As measured, CoGa (Pm-3m) has a = 2.86 Å (B2). According to DFT-PBE, B2 CoGa (Pm-3m) has a lattice parameter a of 2.891 Å.

At the r2SCAN+rVV10 level, NbMoS2Se2 (P-6m2) shows a lattice parameter a of 3.325 Å and a lattice constant c of 12.61 Å.

At the DFT-PBEsol level, Ga substituting for Sn (site 2 of 2) in ZnCdSn2O6 (R3) (1 in 8) shows a lattice parameter a of 5.382 Å, a lattice constant c of 14.32 Å, an avg. dopant–NN distance (6 neighbors) of 2.031 Å and a volumetric strain based on volume per atom of -1.484 %.

At the DFT-PBE level, tin on the phosphorus site in rhombohedral LiPF6 (lithium hexafluorophosphate) (R-3) (under +3% of biaxial strain in the (0001) plane (on the ordered crystal's own axes), 1 in 4) shows a lattice parameter a of 5.219 Å, a lattice constant c of 13.28 Å, an avg. dopant–NN distance (6 neighbors) of 1.991 Å and a volumetric strain based on volume per atom of 5.356 %.

At the DFT-PBE level, titanium on the yttrium site in monoclinic YScN2 (C2/m) (12.5% Ti) shows a lattice parameter a of 10.96 Å, a length of lattice vector b of 3.305 Å, a lattice constant c of 5.745 Å, an avg. dopant–NN distance (6 neighbors) of 2.239 Å and a volumetric strain based on volume per atom of -2.709 %.

At the DFT-PBE level, orthorhombic TiPtSi2 (Pmn2_1) shows a lattice parameter a of 4.047 Å, a length of lattice vector b of 5.672 Å, a lattice constant c of 5.114 Å, a ρ of 8.463 g/cm³, an average nearest-neighbor distance of 2.566 Å and a min. internuclear distance of 2.542 Å.

At the DFT-PBEsol level, trigonal Nb2N3 (P-3m1) shows a lattice parameter a of 3.006 Å, a lattice constant c of 6.557 Å, a ρ of 7.371 g/cm³, an average nearest-neighbor distance of 1.846 Å and a min. internuclear distance of 1.374 Å.

At the DFT-PBEsol level, vanadium on the titanium site in tetragonal Pb2ZrTiO6 (lead zirconate titanate 50/50) (P4mm) (1 in 4) shows a lattice parameter a of 3.986 Å, a lattice constant c of 8.409 Å, an average nearest-neighbor distance at the doped site of 1.680 Å and a volumetric strain based on volume per atom of -0.455 %.

According to DFT-PBEsol, rhombohedral Pd3Pb2S2 (R-3m) has a lattice parameter a of 5.939 Å and a lattice constant c of 13.82 Å.

At the DFT-PBEsol level, boron on the silicon site (site 2 of 3) in rhombohedral ordered Sn0.4Si0.6C (R3m) (1 in 9) shows a lattice parameter a of 3.246 Å, a lattice constant c of 40.30 Å, an avg. dopant–NN distance (4 neighbors) of 1.804 Å and a volumetric strain based on volume per atom of -2.092 %.

According to PBE+D3(BJ), YBi2SbS6 (Cm) has a lattice parameter a of 18.25 Å, a length of lattice vector b of 3.949 Å, a lattice constant c of 6.954 Å, a ρ of 5.477 g/cm³, an average nearest-neighbor distance of 2.673 Å and a conventional unit cell angle β of 96.68 °.

According to DFT-PBEsol, antimony on the platinum site (site 2 of 2) in orthorhombic PdPtS2 (Pmm2) (1 in 8) has a lattice parameter a of 3.495 Å, a length of lattice vector b of 6.139 Å, a lattice constant c of 7.007 Å, an avg. dopant–NN distance (4 neighbors) of 2.586 Å and a volumetric strain based on volume per atom of 2.446 %.

According to DFT-PBEsol, titanium on the tantalum site in rhombohedral TaVC2 (R-3m) (1 in 7) has a lattice parameter a of 3.037 Å, a lattice constant c of 14.74 Å, an avg. dopant–NN distance (6 neighbors) of 2.158 Å and a volumetric strain based on volume per atom of -0.824 %.

When NaScO2 (R-3m) is measured, a = 3.166, c = 16.27 Å (diffraction). At the DFT-PBEsol level, O3-NaScO2 shows a lattice parameter a of 3.146 Å and a lattice constant c of 16.23 Å.

According to DFT-PBE, oxygen on the nitrogen site (next to 3 Si) in hexagonal ordered Ge1.5Si1.5N4 (P-6) (1 in 16) has a lattice parameter a of 7.958 Å, a lattice constant c of 3.028 Å, an avg. dopant–NN distance (3 neighbors) of 1.829 Å and a volumetric strain based on volume per atom of 2.057 %.

At the DFT-PBEsol level, orthorhombic HfMoSi (Pnma) shows a lattice parameter a of 6.902 Å, a length of lattice vector b of 3.457 Å, a lattice constant c of 8.131 Å, a ρ of 10.36 g/cm³, an average nearest-neighbor distance of 2.565 Å and a min. internuclear distance of 2.493 Å.

According to DFT-PBE, zinc on the magnesium site (12-fold site) in hexagonal Mg17La2 (P6_3/mmc) (1 in 34) has a lattice parameter a of 10.33 Å, a lattice constant c of 10.10 Å, an avg. dopant–NN distance (12 neighbors) of 3.184 Å and a volumetric strain based on volume per atom of -1.169 %.

According to PBE+D3(BJ), triclinic Bi2Sb2SeTe5 (P-1) has a lattice parameter a of 4.292 Å, a length of lattice vector b of 7.420 Å and a lattice constant c of 10.31 Å.

According to DFT-PBEsol, hexagonal ordered Ta0.5Nb0.5N (P-6) has a lattice parameter a of 5.189 Å, a lattice constant c of 5.786 Å, a ρ of 11.15 g/cm³, an average nearest-neighbor distance of 2.075 Å and a mean separation ⟨d⟩ between niobium and its 3 closest neighbors of 2.119 Å.

At the DFT-PBEsol level, rhombohedral ZnSiO3 (zinc metasilicate) (R32) shows a lattice parameter a of 4.918 Å and a lattice constant c of 12.80 Å.

According to DFT-PBE, tetragonal ordered W0.5Mo0.5N (I4mm) has a lattice parameter a of 2.835 Å, a lattice constant c of 12.02 Å, a ρ of 10.58 g/cm³, an average nearest-neighbor distance of 2.083 Å and a min. internuclear distance of 2.078 Å.

According to DFT-PBE, AuAg (P-6m2) has a lattice parameter a of 2.936 Å and a lattice constant c of 4.797 Å.

At the DFT-PBE level, hexagonal ordered Rb3P0.5As0.5 (P-6m2) shows a lattice parameter a of 6.115 Å and a lattice constant c of 10.77 Å.

At the DFT-PBE level, cubic ScAuGe (F-43m) shows a lattice parameter a of 6.283 Å, a ρ of 8.425 g/cm³, an average nearest-neighbor distance of 2.720 Å and a min. internuclear distance of 2.720 Å.